DFT results

r2SCAN run on α′-Ag3In (space group Pm-3m) finished: elastic shear modulus = 18.8 GPa, elastic modulus (E) = 52.8 GPa, Poisson's ratio (μ) = 0.40, density = 9.92 g/cm^3, inverse volume compressibility = 91.7 GPa, universal anisotropy factor AU = 7.0; vs lab value: Ag3In (alloy, P63/mmc): Young's modulus 82.3 GPa (303 K, nanoindentation)
r2SCAN+rVV10 run on LiB2N2H11 (space group P21/c) finished: elastic shear modulus = 8.0 GPa, elastic modulus (E) = 20.5 GPa, Poisson's ratio (μ) = 0.28, density = 0.94 g/cm^3, inverse volume compressibility = 14.6 GPa, universal anisotropy factor AU = 1.0